crystal, symmetry, case, experiment, functional, remark, energy of formation [eV per atom]
In4P3Sb, Cm, -, -, DFT (PBE), -, -0.17
lithium tungsten oxide Li8WO6, R-3, -, -, r2SCAN meta-GGA, doubtful: it includes the strain energy of another functional's geometry, -1.98
Ti-Ta compound TiTa, P-3m1, -, -, rSCAN, -, 0.16
hafnium niobium carbide Hf5Nb3C8, P4/mmm, "ordering with P4/mmm symmetry, 17% of pairs unlike", -, PW91, doubtful: it includes the strain energy of another functional's geometry, -0.86
Bi2PbSi, P3m1, -, -, PET-MAD-S 1.6 (machine-learned potential), -, 0.37
copper dialuminide, I4/mmm, -, CuAl2 (I4/mcm): formation enthalpy -9.75 kcal/mol (298 K), PET-OMat-S (machine-learned potential), -, -0.10
molybdenum vanadium selenide MoVSe4, Cmmm, -, -, vdW-DF, doubtful: it includes the strain energy of another functional's geometry, -0.37
L12 scandium trialuminide, -, -, "formation enthalpy -174 kJ/mol, or -0.451 eV/atom (L12 ordered cubic, 300 K)", DFT-LDA, -, -0.50
zirconium titanium selenide ZrTi3Se8, P-4m2, -, -, rSCAN, doubtful: it includes the strain energy of another functional's geometry, -1.16
tin bismuth tantalum oxide Sn2BiTaO6, R-3, -, -, MACE-MPA-0 (machine-learned potential), -, -1.88
Ni-Cu-Al compound NiCu2Al, R-3m, -, -, DFT (PBE), doubtful: it includes the strain energy of another functional's geometry, -0.01
indium silver oxide InAgO, Pma2, -, -, rev-vdW-DF2, -, -0.44
Al3PSb2, I4/mmm, -, -, r²SCAN+rVV10, doubtful: it includes the strain energy of another functional's geometry, -0.02
GeMo2Si5V, Cm, -, -, DFT (PBEsol), -, -0.50
GePdPt3Si3, Pm, -, -, optB88-vdW, -, -0.53
SiSn, P6_3mc, -, -, DFT (PBEsol), -, 0.15
LiBiF6, R-3, -, -, PET-MAD-S 1.6 (machine-learned potential), -, -2.37
rutile-type silica, -, -, "formation enthalpy -874.4 kJ/mol, or -3.0207 eV/atom (stishovite, 298 K)", DFT-LDA, doubtful: it includes the strain energy of another functional's geometry, -3.18
Fe-Co-Cu compound Fe2Co3Cu3, P-4m2, -, -, SevenNet-0 (machine-learned potential), -, 0.11
titanium tin niobium telluride TiSnNbTe6, Cm, -, -, DFT (PBE), doubtful: it includes the strain energy of another functional's geometry, -0.38
Al4As3P, R3m, -, -, PET-OMat-S+D3(BJ) (machine-learned potential), -, -0.45
lead dihydride, Pnma, -, -, PW91, -, 0.33
cesium calcium zinc bromide Cs2CaZnBr6, Fm-3m, -, -, PBE+D3(BJ), doubtful: it includes the strain energy of another functional's geometry, -1.82
CMg2Na2Se, Pmm2, -, -, PBE+D3, doubtful: it includes the strain energy of another functional's geometry, -0.12
Cu3PBi, Pmm2, -, -, WC, doubtful: it includes the strain energy of another functional's geometry, 0.13
copper gallium tantalum oxide Cu4GaTaO8, I-4m2, -, -, r2SCAN meta-GGA, -, -1.47
potassium hexachlorotitanate, Fm-3m, -, formation enthalpy -1747 kJ/mol, SCAN, doubtful: it includes the strain energy of another functional's geometry, -2.07
yttrium carbide YC6, Pm-3m, -, -, SevenNet-l3i5 (machine-learned potential), -, 1.55
GeSi4C4Sn, P3m1, -, -, DFT (PBEsol), -, 0.24
BInN2, P3m1, -, -, DFT-LDA, doubtful: it includes the strain energy of another functional's geometry, -0.09
AlC4SiZr6, P-6m2, -, -, r2SCAN meta-GGA, doubtful: it includes the strain energy of another functional's geometry, -0.93
titanium niobium tantalum carbide TiNb2TaC4, P2/m, -, -, WC, doubtful: it includes the strain energy of another functional's geometry, -0.76